Simulation summary

formula, symmetry, system, method, atomic volume [A^3/atom], measured
AlAgTe2, I-42d, -, HSE, 31, volume = 29.31 Å³/atom (diffraction)
CoCu16Ca15O32, C2/m, -, r2SCAN+U, 12, -
ScIn8(AsF6)7F6, R-3, -, r²SCAN, 15, -
Mg3Si2, P4/mbm, -, revTPSS, 19, -
W4Sr7O19, C2/m, -, r2SCAN+rVV10, 13, -
V2CaCs2O7, P21/c, -, r2SCAN+U, 18, -
Pd8C, Fm-3m, -, r²SCAN, 14, -
RbCuPdS5, P21/m, -, r2SCAN+rVV10, 22, -
ThP2, Pnma, -, r²SCAN, 22, -
BiIn2GaS6, P21/m, -, r2SCAN+rVV10, 23, -
Al3ZnPd4, R-3m, -, r²SCAN, 14, -
Sn5Zr5O14, P1, -, r2SCAN+U+rVV10, 15, -
MnSrN2, P21/c, -, r²SCAN, 14, -
CuBa2O2Br, R-3m, -, r²SCAN, 26, volume = 25.94 Å³/atom (diffraction)
Zr36MgC24, R-3, spin-restricted, r²SCAN, 16, -
CdKGeAs2, P-1, -, r2SCAN+rVV10, 26, "volume = 26.13 Å³/atom (173 K, diffraction)"
CuNaS2, Pnnm, -, r2SCAN+rVV10, 19, -
Ba2Pd7, R-3m, -, r²SCAN, 20, -
Cd4Ag4Ba3, Immm, -, r²SCAN, 28, -
AlLaH6, R-3m, -, r²SCAN, 10, -
SnSe2S, P21/m, -, r2SCAN+rVV10, 26, -
Hf5Al3C, P63/mcm, -, r2SCAN+rVV10, 18, -
SnIn3O6, R-3, -, HSE, 13, -
AlAsO3, R-3, -, r2SCAN+rVV10, 12, -
RhGa7Sc8F48, R-3, spin-restricted, r2SCAN+U, 13, -
MoHfSb4, Cm, -, HSE06+D3, 21, -
V7ZrCu16Cs8Se32, P1, -, r2SCAN+rVV10, 26, -
AgVP2Te6, P1, -, r2SCAN+rVV10, 29, -
HgY, Pm-3m, -, r2SCAN+rVV10, 25, volume = 24.92 Å³/atom (diffraction)
BiAcO3, P21/c, -, r2SCAN+rVV10, 17, -
Nb4Sr3O12, Im-3, -, r2SCAN+rVV10, 13, -
AlGa2Te3, C2/m, -, r²SCAN, 33, -